Computed values

At the r²SCAN level, cubic perovskite CsF3Hg (+1.2% (001) biaxial strain) shows a calculated VBM–CBM gap of 1.0 eV. According to PET-MAD-S 1.6 (machine-learned potential), α-Ga2O3 (space group R-3c) (-1.5% biaxial strain in the (0001) plane) has an E_strain of 6.792 meV/atom and a mean biaxial stress (tension positive) of -7.631 GPa. According to GGA-PBE, gallium(III) sulfide (space group R-3, no. 148) has a lowest q = 0 optical phonon frequency ν_opt (minus sign if imaginary) of 67.63 cm⁻¹. According to LDA, Cu5NiSn2 (space group Amm2, no. 38) (ε_biax = -3% in the (010) plane, all other strains zero) has a calculated VBM–CBM gap of 0.0 eV. According to rev-vdW-DF2, HfO2PbS (space group P4/mmm, no. 123) (under 10 GPa) has a calculated min. direct gap of 1.387 eV. According to GLLB-SC, HfO8Ti3 (space group P2, no. 3) has a hole eff. mass (directional harmonic avg.) of 1.690 m_0. According to WC, Pt2Si3V (space group Pmc21, no. 26) (remark: doubtful: it includes the strain energy of another functional's geometry) has a heat of formation of -0.7 eV per atom. According to rSCAN, CuPt-type AsGa2Sb (remark: doubtful: it includes the strain energy of another functional's geometry) has a heat of formation of -0.3 eV per atom. At the GGA-PBE level, B2NP (space group P-4m2, no. 115) shows a heat of formation of -0.3 eV per atom. According to LDA, SSeTi (space group P3m1, no. 156) has a heat of formation of -1.3 eV per atom. At the GGA-PBEsol level, Ge2MgO6Zn (space group R3, no. 146) (remark: without LO-TO splitting) shows a maximum zone-center phonon frequency (no LO-TO splitting) of 681 cm⁻¹. According to vdW-DF-C09, H2NiO2 (space group P-3m1, no. 164) (+0.75% (0001) biaxial strain) has a volume of 7 Å^3/atom. In the lab, unstrained H2NiO2 (P-3m1) shows a volume of 7.80 Å³/atom (293 K, diffraction). According to PBE+D3(BJ), CInSSc (space group P3m1, no. 156) has a lowest q = 0 optical phonon frequency ν_opt (minus sign if imaginary) of 76.96 cm⁻¹. At the GGA-PBE level, N4TiZr3 (space group R-3m, no. 166) shows a density of electronic states g(E) within roughly 0.2 eV on either side of the Fermi level of 0.331 states/eV per atom. According to rVV10, GaInSSe (space group P-6m2, no. 187) has a volume of 27 Å^3/atom. According to r²SCAN, Ti2GeSiO8 (space group C2/m) has a mean distance between the titanium site and the 6 closest atoms of 1.949 Å.